crystal, symmetry, system, method, result, expt.
TiMn8Sr5Ba4O27, #160, -, DFT (r2SCAN), crystal density 5.45 g cm⁻³; energy above the lowest-energy combination of other phases 34 meV per atom; atomization energy per atom 5.45 eV per atom, -
Fe2Mn4V5, #166, -, DFT (r2SCAN), crystal density 6.83 g cm⁻³; energy above the lowest-energy combination of other phases 22 meV per atom; atomization energy per atom 4.33 eV per atom; total density of states (TDOS) at EF 0.21 per eV per atom, -
kyawthuite (BiSbO4), -, -, DFT (r2SCAN), optical dielectric constant calculated with r2SCAN 4.95, -
Ga2SrB2O7, #63, (111) slab, DFT (r2SCAN), surface energy σ 1.09 J m⁻², -
Al7GaSc4Lu4O24, #2, -, hybrid DFT (HSE06), E_form -3.33 eV per atom, -
HgAg2GeTeSe3, #8, -, "the study of doping limits (r2SCAN+rVV10, against HSE06's band edges)", E_CBM − E_pin for n-type doping -0.11 eV; p-type Fermi-level pinning energy above the valence-band maximum 0.14 eV, -
GaNi4Si7, #215, temperature: 1200, "PET-MAD, by classical dynamics at 300 K", coefficient of linear thermal expansion (CLTE) at room temperature from MD simulations using a universal machine-learning potential 13.4 10⁻⁶/K, -
Al3Ru2Fe, #65, non-spin-polarized, DFT (r2SCAN), crystal density 7.36 g cm⁻³; atomization energy per atom 5.16 eV per atom; total density of states (TDOS) at EF 1.045 per eV per atom, -
Mg7Rb2Te8, #115, -, r2SCAN+rVV10, incompressibility 33 GPa, -
In14Cd9GeS32, #160, -, DFT (r2SCAN), incompressibility 72 GPa, -
ZnScPO, #166, -, DFT (r2SCAN), modulus of elasticity in shear 59 GPa; Young's modulus 150 GPa, -
WVAs4, #12, -, OFR2, magnetic moment 0.00 μB/atom, -
La5Ba2As4S3, #139, compare: mixture, DFT (LDA), LDA-calculated energy gap 0.00 eV, -
orthorhombic PdSi, -, (013) slab, DFT (r2SCAN), surface energy σ 1.28 J m⁻², -
Sc3Hf2N4, C2/m, (201) surface, DFT (r2SCAN), E_vac − EF 3.08 eV, -
VZrN, #129, -, DFT (r2SCAN), modulus of elasticity in shear 145 GPa; Young's modulus 360 GPa, -
NiCaSi2O6, #15, (110) slab, DFT (r2SCAN), r2SCAN molecular adsorption energy of H2 -0.14 eV, -
IrRhP, #129, -, DFT (r2SCAN), magnetic moment 0.00 μB/atom, -
PdF2, #14, -, hybrid DFT (HSE06), atomic volume 16.2 Å³/atom, PdF2 (P42/mnm): volume 13.64 Å³/atom (diffraction)
GaLu3Ca2Si2O12, #142, -, "PBEsol, at the ground state's structure", Ce(III) 5d level depth below EC (est.) 0.40 eV, -
PdLa2, #227, -, DFT (r2SCAN), modulus of elasticity in shear 14 GPa; Young's modulus 38 GPa, -
Ca2SrGeS4, #8, -, DFT (r2SCAN), crystal density 3.13 g cm⁻³; energy above the lowest-energy combination of other phases 57 meV per atom; atomization energy per atom 4.60 eV per atom, -
AsTe3, #1, -, r2SCAN+rVV10, atomic volume 34.1 Å³/atom, -
Ge2Nb9S6, #189, -, DFT (r2SCAN), modulus of elasticity in shear 51 GPa; Young's modulus 135 GPa, -